Computed values

DFT-r2SCAN run on ScW₁₅Rh₄₈ (Fmm2) finished: volumetric mass density = 14.27 g/cm3, ΔE vs. competing phases = -4 meV per atom, cohesive energy per atom = 6.32 eV per atom, DOS(EF) = 0.71 per eV per atom
rev-vdW-DF2 run on aluminum monoselenide (R3̄m) finished: volume = 25.2 Å^3/atom
DFT-r2SCAN run on Co₃Ga (P6₃/mmc), dilute Au impurity finished: Au solution energy E_sol = 0.29 eV, heat of solution of gold at its solubility limit = 0.35 eV, Au solute misfit volume ΔV = 5.3 Å3
DFT-r2SCAN run on Ag₂HgSiO₄ (I4̄), (001)-oriented surface (remark: perhaps lowered by a distortion) finished: surface energy per unit area = 0.88 J m⁻²
DFT-r2SCAN run on MnPdGe (P-62m), (20-21) surface finished: workfunction = 4.56 eV
DFT-r2SCAN run on CsSmW₂O₈ (C2/c) (remark: 4f levels left out) finished: calculated bandgap = 4.08 eV
DFT-r2SCAN run on Cu₁₆Zn₈Ge₇SiS₃₂ (P4̄2m), (110)-oriented surface (remark: may be polar) finished: surface energy per unit area = 0.58 J m⁻²
r2SCAN+rVV10 run on NbPdGe (Pnma), (111)-oriented surface finished: surface energy per unit area = 2.16 J m⁻²
r2SCAN, quasi-harmonic to first order run on Ta₇Cr (R3̄m) finished: average linear CTE at 300 K (r2SCAN) = 6.3 ppm/°C, mean αL (r²SCAN, 300–1000 K) = 6.6 ppm/°C, r2SCAN Grüneisen parameter γ at 300 K = 1.48, r2SCAN thermal pressure coefficient at 300 K = 3.46 MPa/K
r2SCAN+rVV10 run on high-temperature hexagonal barium aluminate, (0001)-oriented surface, atoms: as cut (remark: from the mean of two faces 1.3 eV apart) finished: ionisation energy I at the semilocal level = 4.72 eV, electron affinity (semilocal DFT) = 0.30 eV
RPBE run on PrNi₄B (P6/mmm), (101̄2)-oriented surface, NSP calculation finished: workfunction = 3.79 eV
DFT-r2SCAN run on NiGaF6 (R-3) finished: shear modulus μ = 47 GPa, Young's modulus (Y) = 106 GPa
DFT-r2SCAN run on 1H-CaAlSi, (0001)-oriented surface (remark: on the Ca side of (0001), next to Ca) finished: energy barrier for dissociating gaseous H₂ on the surface (r²SCAN) = 0.185 eV, r2SCAN dissociative adsorption energy of H₂ (adjacent fragments) = -1.40 eV, transition-state energy ETS for dissociative adsorption of H₂ (r²SCAN) = 0.18 eV
DFT-r2SCAN run on Pt3Si (Pnma) finished: volumetric mass density = 17.16 g/cm3, ΔE vs. competing phases = 72 meV per atom, cohesive energy per atom = 5.96 eV per atom, DOS(EF) = 0.23 per eV per atom [measured: density = 17.19 g/cm³ (β, CFe3 type)]
r2SCAN+D4 run on PrIrCl (R-3m) finished: volumetric mass density = 7.85 g/cm3, ΔE vs. competing phases = 41 meV per atom, DOS(EF) = 0.33 per eV per atom
r2SCAN+rVV10 run on podlesnoite (BaCa₂(CO₃)₂F₂) finished: volume = 13.0 Å^3/atom [measured: volume = 13.27 Å³/atom (diffraction)]
DFT-HSE06 run on Fe7Ti3O15 (Cc) finished: calculated lowest direct bandgap = 1.27 eV
r2SCAN+rVV10 run on alpha-quartz-type beryllium fluoride finished: ΔEf = -3.52 eV per atom [measured: formation enthalpy = -1026.8 kJ/mol, or -3.5474 eV/atom (quartz type, 298 K)]
DFT-r2SCAN run on Li₃Mg₅GeSb₃ (R3m) finished: volume = 23.6 Å^3/atom
DFT-PBEsol run on Ca₃TlN (Pm3̄m), (211)-oriented surface finished: workfunction = 2.59 eV
DFT-r2SCAN run on AgMg₂InSe₄ (Cm), (111̄)-oriented surface finished: surface energy per unit area = 0.40 J m⁻²
the study of a defect (r2SCAN+rVV10, against HSE06's band edges) run on RhSe₂Cl₇ (P2₁/c), calcium substitutional on rhodium finished: energy of formation of the defect with the Fermi energy at the gap centre, in the growth limit that favours it = 2.02 eV
DFT-r2SCAN run on double perovskite Ca₂ScTaO₆, (101̄)-oriented surface finished: ionization potential = 6.15 eV
r2SCAN+rVV10 run on Bi8Se9 (R-3m) finished: magnetic moment per atom = 0.00 μB/atom